{"compound": "AsBaPd", "space_group": "P6̄m2", "method": "PET-OMat-S (machine-learned potential)", "volume per atom [Å^3/atom]": 26.9}
{"compound": "NiPd₈RuV₂", "space_group": "C2/m", "system": "[010] axis strained uniaxially by +2.4%", "method": "GGA-PBEsol", "remark": "without LO-TO splitting", "highest phonon wavenumber at q = 0 (without LO–TO splitting) [1/cm]": 247}
{"compound": "IrPdCuAl", "space_group": "F-43m", "system": "+0.5% uniaxial strain along [110]", "method": "HSE", "lowest zone-center optical phonon frequency (negative if imaginary) [1/cm]": 157.9}
{"compound": "HfO₆Sn₂", "space_group": "R3̄", "system": "2 GPa", "method": "DFT-LDA", "calculated Eg^dir [eV]": 2.345}
{"compound": "BiCuO₂", "space_group": "P6₃/mmc", "method": "GGA-PBEsol", "remark": "without LO-TO splitting", "highest phonon wavenumber at q = 0 (without LO–TO splitting) [1/cm]": 688}
{"compound": "Li₃NbO₄", "space_group": "I4/mmm", "system": "(110) plane strained biaxially by +0.75%", "method": "TM", "volume per atom [Å^3/atom]": 8.9, "experiment": "unstrained Li3NbO4 (C2/m): volume = 9.39 Å³/atom (20 K, diffraction)"}
{"compound": "As₃SbSn₂Zn₂", "space_group": "C2", "method": "GGA-PBEsol", "GH [GPa]": 29.34, "Young's modulus (Voigt–Reuss–Hill average) [GPa]": 75.11, "Poisson's ratio νH in the Hill approximation": 0.280, "longitudinal sound speed in the polycrystalline material [km/s]": 4.137, "polycrystalline shear wave velocity [km/s]": 2.286, "Debye temperature (elastic) [K]": 254.6}
{"compound": "Al₂RuW", "space_group": "Amm2", "method": "HSE", "volume per atom [Å^3/atom]": 14.4}
{"compound": "Cd6ZnS2Se5", "space_group": "R3m", "method": "GGA-PBEsol", "Debye temperature (elastic) [K]": 200.6}
{"compound": "Ga₃InP₃Sb", "space_group": "P3m1", "method": "GGA-PBEsol", "remark": "without LO-TO splitting", "highest phonon wavenumber at q = 0 (without LO–TO splitting) [1/cm]": 361}
{"compound": "HfNiSi", "space_group": "P4/nmm", "method": "PBEsol+DMFT", "largest long-lived d-shell local moment in the paramagnetic state [Bohr magnetons]": 0.094, "maximum instantaneous local moment of a d shell [Bohr magnetons]": 0.993, "quasiparticle mass enhancement factor m*/mb": 1.200}
{"compound": "Mg2CdZnTe2Se2", "space_group": "Pmm2", "method": "HSE", "ΔEf [eV atom⁻¹]": -0.94}